Calculated properties

WCrO6 [Pmm2], on the lattice of WMoO6
functional: PBEsol
remark: doubtful
computed band gap: 0.0 eV

InBPAs [P3m1], -1.6% biaxial strain in the (10-10) plane
functional: PET-OMAD-S (machine-learned potential)
volume: 19 Å³ per atom

CrFeO3 [R-3], -2.4% uniaxial strain along [0001]
functional: MACE-MPA-0 (machine-learned potential)
volume: 10 Å³ per atom

LaPd5 [P6/mmm]
functional: revTPSS
density of states within about 0.2 eV of the Fermi level: 0.826 states/eV per atom

K4CrPtF12 [R-3m], +1.5% biaxial strain in the (0001) plane, other dimensions held
functional: PBE
computed band gap: 0.0 eV

In4Ga3As3Sb4 [Cm]
functional: mBJ
hole mass (harmonic mean over directions): 0.090 m_e

Ni6MnO8 [R-3m]
functional: PBE
volume: 10 Å³ per atom
experimental value: Ni6MnO8 (Fm-3m): volume = 9.60 Å³/atom (diffraction)

Al2NAs [Cm]
functional: WC
remark: doubtful: it includes the strain energy of another functional's geometry
energy of formation: -0.6 eV per atom

TiVMnFe [P4mm], at 2.5 GPa
functional: PET-OMAD-S (machine-learned potential)
volume: 12 Å³ per atom

Ag3Cu2NiSn2 [Amm2]
functional: LDA
density of states within about 0.2 eV of the Fermi level: 0.409 states/eV per atom

MoReS4 [P-6m2]
functional: PBE+D3(BJ)
lattice constant a: 3.137 Å
lattice constant c: 11.94 Å
density: 6.697 g/cm³
mean distance to the nearest neighbour: 2.398 Å

MgLaYO4 [I4mm]
functional: MACE-MPA-0 (machine-learned potential)
volume: 13 Å³ per atom